crystal; space group; case; theory; remark; result; lab value
MnP-type nickel germanide; -; -; DFT-PBE; -; maximum distance from Ni to its first-shell neighbors 2.828 angstrom; -
monoclinic Cs2Y2S3O; Pm; -; DFT (r2SCAN); -; conduction-band effective mass 0.51 mₑ; -
orthorhombic Ru2Rh3CoAl6; Pmmm; ε = -3% along [001], all other strain components zero; DFT-PBE; -; "mean nearest-neighbour distance 2.513 angstrom; d_min(Rh–first shell) 2.473 angstrom; maximum distance from Rh to its first-shell neighbors 3.000 angstrom"; -
orthorhombic AlGaB2N4; Amm2; +1% [001] uniaxial strain; DFT-PBEsol; -; mean atomic volume 8.2 Å^3/atom; -
Zr4AgCu; C2/m; +2.25% biaxial strain in the (010) plane, other dimensions held; MACE-MPA-0 (machine-learned potential); -; "E(ε) − E(0) 14.51 meV per atom; average in-plane normal stress (+ tensile, − compressive) 4.787 GPa"; -
tetragonal Fe2Pd3; I4/mmm; -; DFT (r2SCAN); -; "density of states within about 0.2 eV of the Fermi energy 0.791 states/eV per atom; electron spin polarization in an energy window around EF -68.58 %; maximum atom-resolved spin moment 3.396 Bohr magnetons"; -
trigonal LaScO3 (lanthanum scandate); P3m1; -; GW (G0W0 from PBE); -; theoretical band gap 5.37 eV; LaScO3 (Pnma): band gap 6.0 eV (onset of optical conductivity)
orthorhombic CdZnO2; Pmc21; -; SevenNet-l3i5 (machine-learned potential); -; mean atomic volume 14.6 Å^3/atom; -
orthorhombic KLaTi2O6; Amm2; [001], [100] shear strain component = +1.2%; DFT-PBE; doubtful; hole effective mass mh* harmonically averaged over directions 1.287 mₑ; -
orthorhombic Mn9Ag2CuO16; C222; -; PBE+U; -; mean atomic volume 11.8 Å^3/atom; -
monoclinic SiCO4; P2; -; DFT-PBEsol; -; theoretical band gap 6.42 eV; -
trigonal TiMoS2Se2; P3m1; +1% [11-20] uniaxial strain; GFN1-xTB (tight binding); doubtful: it relaxed to a cell whose proportions differ from the given one's by over 8%; "density of states within about 0.4 eV of the Fermi energy 0.459 states/eV per atom; E(ε) − E(0) 0.725 meV per atom; uniaxial normal stress (compression negative) 1.067 GPa"; -
orthorhombic Zn4SSe2Te; Pmm2; -2% [100] uniaxial strain; vdW-DF-cx; -; theoretical band gap 1.10 eV; -
tetragonal Sr2ZrNbO6; P4/mmm; at 8 gigapascals; DFT-PBE; -; density of states within about 0.2 eV of the Fermi energy 0.213 states/eV per atom; -
orthorhombic W3MoS6Se2; Imm2; +2% (010) biaxial strain; B3LYP; -; theoretical band gap 1.36 eV; -
hexagonal LiAl3; P63/mmc; -; revPBE; -; mean atomic volume 16.5 Å^3/atom; -
monoclinic As3Sb; Pm; -; PBEsol+D3(BJ); -; theoretical band gap 0.00 eV; -
orthorhombic Pb3SiO8; Cmmm; -; MACE-MPA-0 (machine-learned potential); -; E_form -1.35 eV/atom; -
Cr; Im-3m; -; DFT-PBEsol; -; "c44 106.0 GPa; Poisson's ratio (Voigt–Reuss–Hill average) 0.296; polycrystalline longitudinal sound velocity 7.734 km s⁻¹; transverse acoustic velocity vT in polycrystalline form 4.164 km s⁻¹; Debye temperature ΘD from the average sound velocity 620.1 K"; C44 99 GPa (bcc, 298 K), Poisson's ratio 0.21 (polycrystal, 295 K), longitudinal speed of sound 6850 m/s (A2 (bcc), 323 K), transverse speed of sound 4000 m/s (polycrystal), Debye temperature 630 K (low-temperature value)
WMoSe4; P-6m2; -0.8% biaxial strain in the (0001) plane; GW (G0W0 from PBE); doubtful; theoretical band gap 1.15 eV; Mo0.5W0.5Se2 (monolayer, P63/mmc): optical gap 1.57 eV (monolayer, 300 K, photoluminescence)
monoclinic CaLi2ZrS4; Pc; -; DFT-PBEsol; -; theoretical minimum direct band gap 1.668 eV; -
orthorhombic Pd5CoSi2Ge; Amm2; -; DFT-PBEsol; -; maximum distance from Ge to its first-shell neighbors 2.649 angstrom; -
SnO; -; sheet, +4% biaxial strain in its plane; DFT (LDA); -; EA 3.11 eV; -
trigonal CSi3; P3m1; +1.2% (0001) biaxial strain; GFN1-xTB (tight binding); -; "E(ε) − E(0) 2.763 meV per atom; average in-plane normal stress (+ tensile, − compressive) 2.491 GPa"; -